First-principles data

Hf2Zr2CN3 [P4mm] by r²SCAN => average volume per atom 12.1 Å3/atom
B19 VPt [Pmma], ε_[010] = -0.8%, uniaxial by r²SCAN => unit-cell parameter a 4.384 Å, unit-cell parameter b 2.660 Å, unit-cell parameter c 4.786 Å, mass density 14.64 g cm⁻³, avg. NN distance rNN 2.660 Å, smallest first-neighbour distance of platinum 2.660 Å; vs expt.: VPt (Pmma): a = 4.413, b = 2.693, c = 4.767 Å (X-ray powder diffraction, on the paper's own axes)
AuBC4N4 [P-43m] by MS2 (remark: doubtful) => reciprocal of the direction-averaged inverse hole effective mass 3.326 mₑ
ZrTa [P4/nmm], at the lattice parameters of ZrMo by r²SCAN => electrical resistivity at 300 K 32.3 μΩ-cm
VZn3 [Fmmm] by HSE06 => magnetization M 0.64 μB/atom
TaSe2 [R-3m] by LDA => minimum optical phonon frequency ω_min at the Γ point (imaginary modes negative) 156.0 cm^-1
ordered Mg0.4Cd0.6Se [Cm] by r²SCAN => average volume per atom 27.8 Å3/atom
SrCaCdAsSb [Cmc21], ε_[100] = -1%, uniaxial by PBEsol => minimum optical phonon frequency ω_min at the Γ point (imaginary modes negative) 49.39 cm^-1
Pt2AgGa2 [P-3m1] by PET-OMat-S (machine-learned potential) => compression modulus 124 GPa
AuGeAs2 [C2/m], P = 10 GPa by BLYP => density of states within about 0.2 eV of the Fermi energy 0.355 states/eV per atom, ⟨vF⟩ 9.208 10⁵ m/s
TaNiSi [P-62m] by optB86b-vdW => density of states within about 0.2 eV of the Fermi energy 0.759 states/eV per atom
AuCu I, ε_[110] = +2%, uniaxial by rVV10+SOC => average volume per atom 15.3 Å3/atom; vs expt.: unstrained AuCu (P4/mmm): volume = 14.39 Å³/atom (diffraction)
CaMgAgY [F-43m], ε_[110] = +3.6%, uniaxial by optB88-vdW => average volume per atom 25.9 Å3/atom
ordered SrS0.5Te0.5 [R3m], at the lattice parameters of Ba2STe by PBEsol => calculated electronic band gap 1.64 eV
Sr2HgF6 [Immm] by r2SCAN+D3(BJ)-ATM => static εr 8.0
ordered TiPtGe0.5Sn0.5 [R3m] by rev-vdW-DF2 => reciprocal of the direction-averaged inverse hole effective mass 0.744 mₑ
ordered Ga0.75Al0.25P0.25As0.75 [Pmm2], -3% isotropic strain within the (001) plane by GFN1-xTB (tight binding) => average volume per atom 22.4 Å3/atom
STO [R-3] by PBEsol+DMFT => maximum long-time d-shell magnetic moment in the paramagnetic phase 0.051 Bohr magnetons, maximum short-time (τ = 0) d-shell moment 1.165 Bohr magnetons
HfNbMo2 [Pm] by r²SCAN => density of states within about 0.2 eV of the Fermi energy 0.919 states/eV per atom, ⟨vF⟩ 4.640 10⁵ m/s, free-carrier plasma energy averaged over all directions 6.485 eV, ρ0λ averaged over transport directions 6.965 10⁻¹⁶ Ω m²
ordered Ta1.5Nb0.5Rh2In [Amm2] by HSE06 => density of states within about 0.2 eV of the Fermi energy 0.404 states/eV per atom
Sc3AgAl3Ge2 [P-62m] by PBEsol => minimum optical phonon frequency ω_min at the Γ point (imaginary modes negative) 104.2 cm^-1, e-ph resistivity at 300 K (I ∥ ab) 48.16 μΩ-cm, e-ph resistivity at 300 K (I ∥ c) 97.56 μΩ-cm, electron-phonon coupling constant λ 0.507, electron mean free path λ (300 K) 3.749 nm
scandium(III) selenide [P21/m] by PBEsol => calculated minimum vertical band gap 0.854 eV; vs expt.: Sc2Se3 (Fddd): band gap = 2.13 eV
ZrTiN2O [C2/m] by MACE-MPA-0 (machine-learned potential) => average volume per atom 12.5 Å3/atom
ordered Hf1.5Ti1.5Fe2Ni [I4/mmm] by r²SCAN => formation energy from the elements -0.19 eV/atom
L12 VRh3, ε_[111] = -1.5%, uniaxial by rev-vdW-DF2 => average volume per atom 13.4 Å3/atom; vs expt.: unstrained VRh3 (Pm-3m): volume = 13.55 Å³/atom (diffraction)
CaScCu2Pb2 [P-3m1] by PBEsol (remark: without LO-TO splitting) => highest phonon wavenumber at q = 0 (without LO–TO splitting) 210 cm^-1
VW2N3 [Cm], at the lattice parameters of TaW2N3 by PBEsol => electron-phonon coupling constant λ 0.815, electron mean free path λ (300 K) 3.078 nm
CsKAgSb [Ama2] by PBEsol => average volume per atom 37.1 Å3/atom
polar orthorhombic hafnia [Pca21] by SCAN+rVV10 => calculated minimum vertical band gap 5.128 eV; vs expt.: HfO2 (phase not stated): smallest direct gap = 5.9 eV
BaYPd2Ga2 [P-3m1] by PET-MAD-S 1.6 (machine-learned potential) => formation energy from the elements -0.82 eV/atom
Li12Bi3Sb [Pm-3m] by MACE-MPA-0 (machine-learned potential) => Voigt–Reuss–Hill shear modulus 23.18 GPa, isotropic Young's modulus in the Voigt–Reuss–Hill (VRH) scheme 54.66 GPa, highest zone-center phonon frequency of the computed cell 357.7 cm^-1, ΔH_mix relative to Li3Sb (Fm-3m) and Li3Bi (Fm-3m) 2.042 meV per atom, Poisson's ratio (Voigt–Reuss–Hill average) 0.179
Cr2MoVN4 [P3m1], +0.8% isotropic strain within the (0001) plane by r²SCAN => minimum optical phonon frequency ω_min at the Γ point (imaginary modes negative) 159.4 cm^-1